DFT results

Crystal & Symmetry & Case & Theory & Remark & Result & measured \\
\hline
orthorhombic V4Nb2MoWTe16 & Amm2 & - & HSE06 & doubtful: it includes the strain energy of another functional's geometry & heat of formation -0.41 eV atom⁻¹ & - \\
trigonal Cs2TcF6 & P-3m1 & sheared by +0.75% between the [1-100] and [0001] axes & r²SCAN & - & ⟨d_NN⟩ 2.204 angstrom; minimum distance from Tc to its nearest neighbors 1.946 angstrom; first-shell Tc bond distance (max.) 1.946 angstrom & - \\
beta-cristobalite SiO2 & I-42d & - & HSE06 & doubtful: two programs disagree under PBEsol & a 5.034 angstrom & a = 5.07, c = 7.17 Å (β-cristobalite) \\
SrPt2SiGe & I4mm & - & HSE06 & - & calculated band gap 0.00 eV & - \\
rhombohedral Hf4TiC5 & R-3m & - & vdW-DF3-opt1 & - & density of states N(E) averaged over approximately E_F ± 0.2 eV 0.150 states/eV per atom & - \\
orthorhombic YNiCu & Pmma & (100) plane strained biaxially by -1% & SevenNet-0 (machine-learned potential) & doubtful: it relaxed to a cell whose proportions differ from the given one's by over 8% & strain-induced change in total energy 0.582 meV atom⁻¹; average in-plane stress (tensile positive) -0.563 GPa & - \\
trigonal Bi2Se & P-3m1 & sheared by +1.5% between the [11-20] and [1-100] axes & rev-vdW-DF2 & - & calculated band gap 0.00 eV & - \\
monoclinic Ag7Pt & C2/m & - & GGA-PBEsol & - & average volume per atom 16.4 Å^3/atom & - \\
hexagonal LaGa2 & P6/mmm & under uniaxial strain of -1% in the [1-100] direction & PET-OMat-S (machine-learned potential) & - & frequency of the lowest Γ-point optical mode (negative values denote imaginary frequencies) 51.31 cm-1 & - \\
triclinic Pb5GeO8 & P-1 & ε_biax = +2% in the (001) plane, all other strains zero & LAK & doubtful & harmonic mean of the directional hole effective masses 1.785 m₀ & - \\
trigonal ZnHg5S2Te4 & P3m1 & in the unit cell of CdHg5S2Te4 & GGA-PBEsol & - & G_VRH 15.65 GPa; modulus of elasticity (Hill average) 41.46 GPa; elastic stiffness coefficient c11 63.61 GPa; elastic stiffness coefficient c12 27.96 GPa; elastic stiffness coefficient c13 24.74 GPa; elastic stiffness coefficient c33 72.80 GPa & - \\
octafluoronaphthalene (C10F8) & - & - & r2SCAN+D3(BJ) & doubtful: two programs disagree under rVV10 & average volume per atom 12.0 Å^3/atom & volume = 11.76 Å³/atom (100 K, diffraction) \\